Calculated properties

As measured, K2SO4 (Pnma) has a volume of 15.17 Å³/atom (15 K, diffraction). When K2SO4 (space group Cmc2_1) is calculated with PBE, the volume is 17.9 Å³ per atom.
We ran r2SCAN on NaSrFeH6 (space group F-43m) and found that its volume is 10.8 Å³ per atom.
When K3AgAu2Bi2 (space group C2/m) is calculated with r2SCAN+rVV10, the volume is 37.9 Å³ per atom.
We ran r2SCAN+rVV10 on Rb2Pb2O3 (space group R-3m) and found that its volume is 23.8 Å³ per atom.
When C8N4S8 (space group P-1) is calculated with r2SCAN+D4, the volume is 16.4 Å³ per atom.
When Na2SrNiF6 (space group P2_1/c) is calculated with r2SCAN, the volume is 13.6 Å³ per atom.
When KPdRhF6 (space group Pmmm) is calculated with r2SCAN, the volume is 15.7 Å³ per atom.
We ran HSE06 on TlTaF6 (space group Fm-3m) and found that its volume is 27.2 Å³ per atom.
When ThFe2Ge2 (space group I4/mmm) (spin polarization neglected) is calculated with r2SCAN, the volume is 16.5 Å³ per atom.
We ran PBE on BiAcTe (space group I4/mmm) and found that its volume is 35.8 Å³ per atom.
In the lab, BaF2 (Fm-3m) shows a volume of 19.86 Å³/atom (diffraction). We ran PBE on cubic BaF2 and found that its volume is 20.3 Å³ per atom.
We ran r2SCAN+rVV10 on Li3ScBr6 (space group C2) and found that its volume is 24.2 Å³ per atom.
We ran PBE on NH4Cl phase III and found that its volume is 9.8 Å³ per atom.
We ran r2SCANh on SrMgTiO4 (space group I-4) and found that its volume is 15.0 Å³ per atom.
When SrCoOSe (space group R3m) is calculated with r2SCAN+rVV10, the volume is 20.1 Å³ per atom.
When Hg6Ge3Se11 (space group P1) is calculated with r2SCAN, the volume is 28.7 Å³ per atom.